DFT results

HSE03 gives CaMgAl in P-62m (remark: doubtful) a N(E) within ~0.2 eV of E_F of 0.494 states/eV per atom.
r²SCAN+D3(BJ) predicts that a sheet of Lu2PbCl2 in R-3m (3 layers) has a N(E) within ~0.2 eV of E_F of 0.117 states/eV per atom.
mBJ predicts that the neutral point defect V(K) in K2MgSnTe4 in I-42m (simulation box of 32 atoms) (remark: doubtful: the moment doesn't fit the electron count, so bands are partly filled on this k-mesh) has a total spin magnetic moment of the cell of 0.673 μB and a largest local magnetic moment (spin contribution) of 0.029 μB.
HSE predicts that the YFeF6 (100) surface in C2/m (thickness t = 5.2 Å) (remark: doubtful: it includes the strain energy of another functional's geometry) has a surface energy per unit area of 0.8 J m-2.
PET-OMat-S (machine-learned potential) predicts that ordered CdGeP0.5As0.5Bi in C2 has a bulk modulus K of 42 GPa.
HSE06+D3(BJ) predicts that I in C2 has a calculated largest energy gap near the Fermi level of 1.659 eV and a calculated ε(lowest unoccupied) − ε(highest occupied) of 1.659 eV. Experimentally, I (Cmce) has a band gap of 1.3 eV.
HSE gives the (10-10) surface of Ca2Ag in P-62m (21.2 Å film) a calculated energy gap of 0.0 eV.
HSE predicts that the ordered Mg0.25Cd0.25Zn0.5O (100) surface in I-4m2 (thickness t = 11.1 Å) has a calculated minimum vertical band gap of 2.522 eV.
r²SCAN gives Pt substituting for Ir in MgScIrNi in F-43m (1 in 8) a ΔE_sub of -0.7 eV.
SCAN+rVV10 gives the point defect Zn(Cu) in Cu2CoSnSe4 in I-42m (1 out of 8) (remark: doubtful: it includes the strain energy of another functional's geometry) a ΔE_sub of -0.5 eV.
GGA-PBEsol gives the Pd2In3 (11-20) surface in P-3m1 (thickness t = 9.1 Å) a surface energy per unit area of 1.0 J m-2.
MS-PBEl predicts that Ag substituting for Rh in Sc3Rh2In3 in P-62m (1 in 6) has a N(E) within ~0.4 eV of E_F of 0.579 states/eV per atom.
GGA-PBEsol gives the (010) surface of MgHf3Pt2 in Pmc21 (8.0 Å film) a vacuum work function of 3.7 eV.
DFT-LDA predicts that the neutral point defect Sn(Pb) (site 3 of 4) in Pb4Sn3S7 in Cm (42-site supercell, all Δμ = 0 relative to the elemental phases) (remark: doubtful: it includes the strain energy of another functional's geometry) has a defect formation energy of 0.3 eV.
r²SCAN predicts that the CoTi2Si2 (100) surface in P4/mbm (thickness t = 11.8 Å) has a vacuum work function of 4.0 eV.
vdW-DF-cx predicts that the YZrAs (100) surface in P4/nmm (thickness t = 10.2 Å) has a calculated energy gap of 0.0 eV.
r²SCAN predicts that the point defect Pb(In) (site 2 of 2) in YSc3In2N6 in Pm (1 out of 4) has a ΔE_sub of 2.9 eV.
PBEsol+DMFT gives a (0001) surface slab of Rh2Ni3 (approximately 10 Å thick, {111} in cubic notation) a maximum PM-phase persistent d-shell moment of 0.451 μB, an instantaneous d-shell moment (maximum over sites) of 1.273 μB and a quasiparticle mass renormalization of 1.960.
r²SCAN gives TaNbO5 in C2/m an a-axis lattice constant of 13.62 angstrom, a cell parameter along the b axis of 7.722 angstrom and a cell parameter along the c axis of 3.839 angstrom.
r²SCAN predicts that the neutral point defect H(i) in Tl3OAt in P6_3/mmc (simulation box of 30 atoms) has a total spin magnetic moment of the cell of 1 μB.
rVV10 gives the IrCo (001) surface in I4_1/amd (thickness t = 9.3 Å) (remark: doubtful: it includes the strain energy of another functional's geometry) a surface energy per unit area of 3.1 J m-2.
vdW-DF3-opt2 predicts that Ca5N2SeS in Cm has a mixing energy relative to Ca5N2Se2 and Ca5N2S2 in the C2/m structure of 2.538 meV/atom.
HSE12s gives a nanosheet of ordered GeSe0.75Te0.25 in P2_1/m (2L) an EA of 3.4 eV.
rVV10+SOC gives the neutral point defect V(Bi) in Bi2InSe4Cl in C2/m (24-site supercell, all Δμ = 0 relative to the elemental phases) (remark: doubtful: it includes the strain energy of another functional's geometry) a defect formation energy of 2.8 eV.
HSE gives Ag2SnSeTe2 in Cmc21 an a-axis lattice constant of 13.60 angstrom, a cell parameter along the b axis of 7.734 angstrom, a cell parameter along the c axis of 7.270 angstrom, a ρ of 5.808 g/cm3, an avg. NN distance r_NN of 2.687 angstrom and a smallest interatomic separation of 2.625 angstrom.
r²SCAN+D3(BJ) gives the Pt4Si (100) surface in P4/nmm (thickness t = 7.9 Å) a surface energy per unit area of 2.3 J m-2.
r²SCAN gives the point defect Si(Sb) in Ba2Mg4Sn3Sb in P-4m2 (1 out of 4) a ΔE_sub of 1.2 eV.
r²SCAN gives PtAu in P6_3/mmc a N(E) within ~0.4 eV of E_F of 0.624 states/eV per atom.
HSE gives the (010) surface of FeIr3Zn2 in Cmmm (12.7 Å film) (remark: doubtful: it includes the strain energy of another functional's geometry) a surface energy per unit area of 2.5 J m-2.
HSE predicts that the point defect Ge(V) in α-Zn3V2O8 (1 out of 4) has a calculated largest energy gap near the Fermi level of 3.787 eV, a calculated ε(lowest unoccupied) − ε(highest occupied) of 0.000 eV, a total spin magnetic moment of the cell of 1 μB and a largest local magnetic moment (spin contribution) of 0.152 μB. As measured, undoped Zn3V2O8 (Cmce) has a band gap of 2.96 eV (powder, UV-vis absorption edge with integrating sphere).
HSE gives alpha-SnS a calculated largest energy gap near the Fermi level of 1.328 eV and a calculated ε(lowest unoccupied) − ε(highest occupied) of 1.328 eV. Experimentally, it has a band gap of 1.08 eV (300 K, optical absorption).
r²SCAN predicts that the neutral point defect V(S) (site 2 of 3) in Ba2ZnS3 in Pnma (simulation box of 48 atoms) has an average outward movement of the atoms coordinating the defect site of -0.095 angstrom and a maximum change in position of a host atom of 0.116 angstrom.